{"compound": "V5Si", "space_group": "Cmmm, no. 65", "system": "under 4.5 GPa", "method": "PET-OMAD-S (machine-learned potential)", "remark": "without LO-TO splitting", "highest phonon wavenumber at q = 0 (without LO–TO splitting) [cm-1]": 409}
{"compound": "Ta2SiP", "space_group": "P4mm", "system": "on the lattice of W2SiP", "method": "DFT-PBEsol", "density of states N(E) averaged over approximately E_F ± 0.2 eV [states/eV per atom]": 0.424, "mean carrier speed at the Fermi energy [10⁵ m/s]": 4.723, "direction-averaged Drude plasma frequency [eV]": 4.767, "intraband plasma frequency ω_p (E ∥ ab) [eV]": 5.371, "free-carrier plasma energy in the c direction [eV]": 3.236, "mean ρ_0 × λ over crystal directions [10⁻¹⁶ Ω m²]": 11.80}
{"compound": "sphalerite ZnSe", "experiment": "volume = 22.76 Å³/atom (diffraction)", "method": "PET-MAD-S 1.6+D3(BJ) (machine-learned potential)", "V/N [Å3/atom]": 22.3}
{"compound": "Sc2AsTe", "space_group": "R-3m, no. 166", "method": "OFR2", "formation energy [eV atom⁻¹]": -1.43}
{"compound": "ZnBaOS", "space_group": "P3m1, no. 156", "experiment": "ZnBaOS (Cmcm): optical gap = 3.9 eV (give or take 0.3, at an unstated temperature, by diffuse-reflectance spectroscopy)", "method": "DFT-HSE06", "computed VBM–CBM gap [eV]": 3.54}
{"compound": "2H-WS2", "system": "ε_[11-20] = +2%, uniaxial", "experiment": "unstrained WS2 (P63/mmc): band gap = 1.38 eV", "method": "r2SCAN+rVV10", "computed VBM–CBM gap [eV]": 1.08}
{"compound": "1T-PtS2", "space_group": "P-3m1", "system": "+1.12% shear strain between [1-100] and [0001]", "experiment": "unstrained PtS2 (P-3m1): band gap = 0.7 eV (powder, quoted from Hulliger)", "method": "HSE06+D3", "computed VBM–CBM gap [eV]": 1.39}
{"compound": "Al3PAsSb", "space_group": "C222", "system": "-2% uniaxial strain along [010]", "method": "DFT-r2SCAN", "a-axis lattice constant [Å]": 5.812, "b lattice parameter [Å]": 16.97, "unit-cell parameter c [Å]": 5.813, "theoretical density [g/cm^3]": 3.575, "mean NN distance [Å]": 2.452, "d_min(Sb–first shell) [Å]": 2.604}
{"compound": "AgNb5", "space_group": "Cmmm, no. 65", "method": "MACE-MPA-0 (machine-learned potential)", "formation energy [eV atom⁻¹]": 0.11}
{"compound": "SnCdMg2S4", "space_group": "R3m, no. 160", "method": "DFT (LDA)", "electron effective mass [m_0]": 0.27}
{"compound": "AlZn3Mg2", "space_group": "R-3m, no. 166", "method": "PET-MAD-S 1.6 (machine-learned potential)", "G_VRH [GPa]": 23.65, "VRH-averaged elastic modulus E [GPa]": 63.08, "elastic stiffness constant C11 [GPa]": 99.98, "elastic stiffness constant C12 [GPa]": 44.36, "elastic stiffness constant C13 [GPa]": 45.86, "elastic stiffness constant C33 [GPa]": 95.90}
{"compound": "GaAl2LaN4", "space_group": "Pmm2, no. 25", "method": "RPA@r2SCAN", "formation energy [eV atom⁻¹]": -1.04}
{"compound": "D022 Ni3V", "system": "sheared by +3.38% between the [100] and [001] axes", "method": "DFT-r2SCAN", "remark": "without LO-TO splitting", "highest phonon wavenumber at q = 0 (without LO–TO splitting) [cm-1]": 280}
{"compound": "Al4MgSr", "space_group": "P6/mmm, no. 191", "system": "ε_[11-20] = +2%, uniaxial", "method": "DFT-PBEsol", "remark": "doubtful: the k-mesh, or the interpolation on it, may be too coarse", "E_strained − E_unstrained [meV per atom]": 1.439, "σ_uniaxial (tensile > 0) [GPa]": 1.351}
{"compound": "SnCu", "space_group": "P2/m, no. 10", "method": "DFT-PBEsol", "density of states N(E) averaged over approximately E_F ± 0.4 eV [states/eV per atom]": 0.405}
{"compound": "Al2Ga3InP6", "space_group": "Cm, no. 8", "method": "DFT-r2SCAN", "direction-averaged hole mass m_h (harmonic mean) [m_0]": 0.291}
{"compound": "Ir5Co", "space_group": "P4/mmm, no. 123", "method": "DFT-r2SCAN", "V/N [Å3/atom]": 13.7}
{"compound": "MgHf2Au3", "space_group": "P4/mmm", "method": "N12", "softest optical mode frequency at q = 0 (negative if unstable) [cm-1]": 59.68}
{"compound": "TlSrCsCl6", "space_group": "P312, no. 149", "method": "DFT-r2SCAN", "V/N [Å3/atom]": 38.1}
{"compound": "AgPdTi4", "space_group": "Cmmm, no. 65", "method": "r2SCAN+rVV10", "formation energy [eV atom⁻¹]": -0.24}
{"compound": "PtRh2Cr", "space_group": "C2/m, no. 12", "method": "DFT-r2SCAN", "V/N [Å3/atom]": 13.9}
{"compound": "Zn3Cu", "space_group": "P63/mmc", "method": "r2SCAN+rVV10", "V/N [Å3/atom]": 13.1}
{"compound": "ordered AlAs0.8Sb0.2", "space_group": "I-4, no. 82", "system": "+1.6% strain along the [001] axis, no transverse cell relaxation", "method": "DFT-r2SCAN", "E_strained − E_unstrained [meV per atom]": 2.087, "σ_uniaxial (tensile > 0) [GPa]": 1.737}
{"compound": "Pb3Ge5", "space_group": "Amm2", "system": "+0.75% biaxial strain in the (010) plane", "method": "DFT-r2SCAN", "remark": "without LO-TO splitting", "highest phonon wavenumber at q = 0 (without LO–TO splitting) [cm-1]": 229}
{"compound": "MgCaNa2As2", "space_group": "P-4m2, no. 115", "method": "DFT-PBEsol", "electron effective mass [m_0]": 0.14}
{"compound": "PtSBr2", "space_group": "P2_1/m, no. 11", "system": "biaxially strained by +1% in the (100) plane", "method": "r2SCAN+rVV10", "a-axis lattice constant [Å]": 7.503, "b lattice parameter [Å]": 3.528, "unit-cell parameter c [Å]": 7.697, "theoretical density [g/cm^3]": 6.430, "mean NN distance [Å]": 2.340, "d_min(Pt–first shell) [Å]": 2.299}
{"compound": "BaCaGe2O6", "space_group": "Fm-3m", "method": "rigid-ion Morse (force field)", "remark": "without LO-TO splitting", "highest phonon wavenumber at q = 0 (without LO–TO splitting) [cm-1]": 884}
{"compound": "Bi2Ca3Ba2O2", "space_group": "P-4m2, no. 115", "method": "MS1", "formation energy [eV atom⁻¹]": -1.74}
{"compound": "Li3BrICl", "space_group": "Cc, no. 9", "system": "biaxially strained by -1.5% in the (100) plane", "method": "PET-OMAD-S (machine-learned potential)", "V/N [Å3/atom]": 24.6}
{"compound": "HgCdZn2S3Se", "space_group": "Pm, no. 6", "system": "biaxially strained by +1.2% in the (001) plane", "method": "Stillinger-Weber (force field)", "softest optical mode frequency at q = 0 (negative if unstable) [cm-1]": 65.71}
{"compound": "scheelite-type VYO4", "system": "ε_[001] = -1%, uniaxial", "experiment": "unstrained VYO4 (I41/a): highest zone-centre phonon = 828 cm⁻¹ (Raman scattering)", "method": "DFT-r2SCAN", "remark": "without LO-TO splitting", "highest phonon wavenumber at q = 0 (without LO–TO splitting) [cm-1]": 849}
{"compound": "RbHI2", "space_group": "I4/mcm", "method": "PBEsol+D3(BJ)", "elastic stiffness constant C13 [GPa]": 9.93, "elastic stiffness constant C33 [GPa]": 14.87, "elastic stiffness constant C44 [GPa]": 2.16, "Poisson's ratio ν_H in the Hill approximation": 0.349, "polycrystalline longitudinal sound velocity [km/s]": 2.229, "transverse wave speed c_T in a polycrystalline solid [km/s]": 1.072}